{"formula": "IrNb6Rh", "sg": "Pm-3, no. 200", "xc": "r2SCAN meta-GGA", "bulk modulus [GPa]": 225}
{"formula": "AuCu4Pd", "sg": "F-43m, no. 216", "xc": "r2SCAN meta-GGA", "density of states within about 0.2 eV of the Fermi level [states/eV per atom]": 0.415}
{"formula": "ZrTiC2", "sg": "P4/mmm", "xc": "r2SCAN meta-GGA", "volume [Å³ per atom]": 11.7}
{"formula": "Pd3Si3Ti2Zr", "sg": "P3m1, no. 156", "xc": "DFT (PBEsol)", "calculated band gap [eV]": 0.79}
{"formula": "AlCTa2 MAX phase", "case": "+1.2% (10-10) biaxial strain", "xc": "r2SCAN meta-GGA", "lattice constant c [Å]": 14.10, "density [g/cm³]": 11.51, "mean distance to the nearest neighbour [Å]": 2.349, "shortest distance from Ta to its first shell of neighbours [Å]": 2.175, "longest distance from Ta to its first shell of neighbours [Å]": 2.188, "strain normal to the (10-10) plane [%]": -0.927, "expt.": "unstrained AlCTa2 (MAX phase, P63/mmc): a = 3.07, c = 13.8 Å; unstrained AlCTa2 (P63/mmc): density 11.82 g/cm³"}
{"formula": "Na2PdC2", "sg": "P-3m1", "case": "-2.4% uniaxial strain along [0001]", "xc": "HSE06 hybrid DFT", "calculated smallest direct gap [eV]": 1.580, "energy relative to the unstrained cell [meV/atom]": 12.39, "uniaxial stress, positive in tension [GPa]": -9.158, "expt.": "unstrained Na2PdC2 (P-3m1): smallest direct gap 2.09 eV (powder, diffuse reflectance)"}
{"formula": "HgInSbSe", "sg": "R3m, no. 160", "case": "at the lattice parameters of HgInAsSe", "xc": "HSE06 hybrid DFT", "calculated band gap [eV]": 0.00}
{"formula": "NbS8Sn3", "sg": "P-3m1, no. 164", "case": "0.5 GPa", "xc": "HSE06+D3(BJ)", "calculated band gap [eV]": 0.00}